First-principles data

Q: What does PET-OMat-S (machine-learned potential) give for Zr5CuSn3 (P6_3/mcm, no. 193)?
A: The volume per atom is 21.3 Å3/atom.

Task: estimate the PBE result for SnGeTe2 (R-3m).
Answer: volume per atom 29.7 Å3/atom

Q: What does rev-vdW-DF2 give for WMoS4 (P-3m1, no. 164)?
A: The volume per atom is 17.9 Å3/atom.

Q: What does PET-OMAD-S (machine-learned potential) give for GeSi2 (P-3m1, no. 164)?
A: The volume per atom is 20.8 Å3/atom.

Task: estimate the non-SCC DFTB (tight binding) result for alpha-quartz SiO2 (P3221) (+1.2% biaxial strain in the (0001) plane).
Answer: volume per atom 12.6 Å3/atom
When unstrained SiO2 (P3221) is measured, the volume is 12.55 Å³/atom (diffraction).

Task: estimate the PBEsol result for PbSiO3 (Pm-3m, no. 221).
Answer: volume per atom 10.2 Å3/atom
Experimentally, PbSiO3 (P2/c) has a volume of 14.79 Å³/atom (diffraction).

Task: estimate the SevenNet-l3i5+D3(BJ) (machine-learned potential) result for MgHgZnTe3 (Imm2, no. 44).
Answer: volume per atom 32.1 Å3/atom

Task: estimate the LDA result for Ti4CN (P2/c, no. 13).
Answer: volume per atom 12.4 Å3/atom